vdW-DF2 gives SrRhGe₃ [I4mm] a volume of 22.9 Å³/atom.
r²SCAN+D3(BJ) gives Cs3RbSe2 [P-4m2] a volume of 47.4 Å³/atom.
DFT-PBEsol gives MgCd₄Se₄S [P1] a volume of 27.0 Å³/atom.
DFT-HSE06 predicts that LaZr₃Al₈ [P3m1] has a volume of 18.9 Å³/atom.
r²SCAN+D3(BJ) gives Ca2Pb [Fm-3m] a volume of 35.7 Å³/atom.
PET-MAD-S 1.6 (machine-learned potential) gives SnGe₅N₈ [F4̄3m] (+1.6% isotropic strain within the (001) plane) a volume of 10.6 Å³/atom.
DFT (LDA) predicts that GaSb3SeTe5 [Pm] has a volume of 29.3 Å³/atom.
DFT-PBEsol predicts that AgIn₂AsTe₂ [I4̄m2] has a volume of 31.4 Å³/atom.
HSEsol gives PdNiSn₄ [P4/mmm] (under 2 GPa) a volume of 20.3 Å³/atom.
DFT-r2SCAN gives Ba₄Y₃LuO₁₀ [Cm] a volume of 18.4 Å³/atom.
DFT-PBEsol predicts that CsCoS₂ [Immm] has a volume of 25.8 Å³/atom.
In experiments on ZrSe3 (P21/m), the volume is 23.89 Å³/atom (diffraction). rVV10 gives ZrSe₃ (zirconium triselenide) [P2₁/m] a volume of 24.8 Å³/atom.